WSeS in P-6m2 by PBE+D3(BJ) => calculated band gap 0.56 eV [lab value: WSeS (P3m1): optical gap = 1.84 eV (film, 1 layer, photoluminescence band centre)]
monoclinic OsRu3Sb8 in C2/m by HSEsol => calculated band gap 0.62 eV
trigonal VAsCl in P3m1, (0001) biaxial strain, ε = +3% by r²SCAN => calculated band gap 0.00 eV
tetragonal strontium aluminum niobate in P4/mmm, (100) biaxial strain, ε = -3% by GGA-PBEsol => calculated band gap 0.44 eV
trigonal ordered Hf0.2Ti0.8Se2 in P-3m1, (0001) biaxial strain, ε = -1.2% by SCAN => calculated band gap 0.00 eV
rutile HfO2 in P42/mnm by GGA-PBE => calculated band gap 3.90 eV [lab value: HfO2 (P21/c): band gap = 5.9 eV]
A-type lanthanum sesquioxide, (0001) in-plane biaxial strain of +3%, no out-of-plane cell relaxation by GGA-PBEsol => calculated band gap 3.55 eV [lab value: unstrained La2O3 (P-3m1): band gap = 5.5 eV]
ZrGeSi2O8 in C2/m, at 8 GPa by GGA-PBE => calculated band gap 3.10 eV
tetragonal LaTaTe in P4/nmm by GGA-PBE => calculated band gap 0.00 eV
YScGaN3 in P3m1 by GW (G0W0 from PBE) => calculated band gap 1.53 eV
trigonal lithium strontium orthosilicate in P3121 by PBE0@PBE => calculated band gap 7.27 eV
wurtzite aluminium nitride in P63mc, under uniaxial strain of +2.4% in the [0001] direction by GGA-PBE => calculated band gap 4.14 eV [lab value: unstrained AlN (wurtzite, P63mc): band gap = 6.2 eV (300 K, direct)]
rhombohedral NaNbN2 in R-3m, under uniaxial strain of -1% in the [1-100] direction by PBE0@PBE => calculated band gap 2.64 eV
tetragonal ordered Hf0.5Zr0.25Ti0.25O2 in P-42m, under uniaxial strain of -3% in the [110] direction by GGA-PBE => calculated band gap 3.33 eV
trigonal ScGe2SbTe5 in P3m1 by HSE => calculated band gap 0.65 eV
ZrPtS4, sheet, +1.6% uniaxial strain along a shortest lattice vector by SCAN => calculated band gap 1.12 eV
orthorhombic PbSi3C2Ge2 in Cmm2 by WC => calculated band gap 0.00 eV
monoclinic CaZn5O6 in Cm by PBE0@PBE => calculated band gap 3.54 eV
trigonal Zr3S5Se in P3m1 by HSE06@PBE => calculated band gap 1.25 eV
marcasite FeS2 in Pnnm, +1.6% uniaxial strain along [001] by PBE0 => calculated band gap 2.89 eV
trigonal ordered WSe1.5Te0.5 in P3m1, (0001) biaxial strain, ε = -1% by HSE06@PBE => calculated band gap 1.16 eV
Cs2ZnS2 in Ibam, +4.5% biaxial strain in the (001) plane, other dimensions held by HSE06@PBE => calculated band gap 3.69 eV
antifluorite dilithium sulfide by PBE+D3 => calculated band gap 3.36 eV
thortveitite-type magnesium diarsenate, (001) in-plane biaxial strain of +2%, no out-of-plane cell relaxation by PBE0@PBE => calculated band gap 5.48 eV
cubic lanthanum hexaboride in Pm-3m, 8 GPa by LDA => calculated band gap 0.00 eV
monoclinic ordered Ga0.25Al0.75As in Pm by B3LYP => calculated band gap 2.25 eV [lab value: Ga0.25Al0.75As (alloy, F-43m): band gap = 2.0 eV (300 K, indirect, Schottky barrier photoresponse)]
rhombohedral LuFe2O4 in R-3m, ferromagnetic by GGA-PBE => calculated band gap 0.00 eV [lab value: LuFe2O4 (R-3m): optical gap = 0.5 eV (roughly, the onset of charge transfer from Fe²⁺ to Fe³⁺, at an unstated temperature, from optical transmittance, on a single crystal)]
Ga4AlP5 in Imm2 by HSE06@PBE => calculated band gap 2.30 eV
rhombohedral ordered LiTa0.5Nb0.5O3 in R-3, (0001) biaxial strain, ε = +1.2% by PBEsol0 => calculated band gap 4.96 eV
trigonal SnBi2Sb2Te7 in P3m1, (0001) biaxial strain, ε = +1.6% by LDA (remark: doubtful: the gap is so narrow that the bands may be crossed or inverted) => calculated band gap 0.06 eV
spinel CdGa2O4 in Fd-3m, +0.5% biaxial strain in the (001) plane by HSE06@PBE => calculated band gap 3.25 eV [lab value: unstrained CdGa2O4 (Fd-3m): band gap = 3.5 eV (powder, diffuse reflectance)]
tetragonal BaPbSn2O6 in P4/mmm, under uniaxial strain of -0.8% in the [110] direction by HSE06@PBE => calculated band gap 2.90 eV